Simulation summary

PtHgF6 [R-3], +1.6% uniaxial strain along [0001]
functional: DFT-r2SCAN
computed smallest direct gap: 2.258 eV

hexagonal beryllium nitride, +1.5% (0001) biaxial strain
functional: optB88-vdW
computed smallest direct gap: 4.830 eV
measured: Be3N2 (Ia-3): band gap 3.8 eV (film, ellipsometry)

Cd4 Se7 Te1 Zn4 [#25], sheared by +1.5% between the [001] and [100] axes
functional: DFT-HSE06
computed smallest direct gap: 1.600 eV
energy relative to the unstrained cell: 0.544 meV/atom
shear stress: 0.433 GPa

O4 Pt1 Sn1 [#65], -1.5% (100) biaxial strain
functional: DFT-HSE06
computed smallest direct gap: 1.559 eV
energy relative to the unstrained cell: 10.38 meV/atom
mean in-plane stress, positive in tension: -10.10 GPa

Hg3 Pb1 Se3 Te1 [#25]
functional: r2SCANh
computed smallest direct gap: 1.518 eV

Al5 As1 Ga1 P5 [#156], -2.4% (0001) biaxial strain
functional: sX-LDA
computed smallest direct gap: 2.495 eV

Cu2SiSe3 [Cc]
functional: LC-ωPBE
computed smallest direct gap: 6.210 eV
median energy of the optical transitions: 10.67 eV

Ag2 F14 Ti2 Zn1 [#12], in the unit cell of Zr2Ag2ZnF14
functional: DFT-HSE06
computed smallest direct gap: 1.249 eV

C3H6N8 [#2], under 1 GPa
functional: r2SCAN+D3(BJ)-ATM
computed smallest direct gap: 4.359 eV

antimony trisulfide (Sb2S3) [#167]
functional: DFT-HSE06
computed smallest direct gap: 1.921 eV
median energy of the optical transitions: 4.805 eV
measured: Sb2S3 (Pnma): smallest direct gap 1.72 eV (single crystal, direct, optical absorption)

Ga8P7Sb [I-42m], +1.6% biaxial strain in the (001) plane
functional: r2SCANh
computed smallest direct gap: 1.847 eV

Sc2O3 [P63/mmc]
functional: DFT-PBEsol
computed smallest direct gap: 3.188 eV
measured: Sc2O3 (cubic, Ia-3): band gap 6.0 eV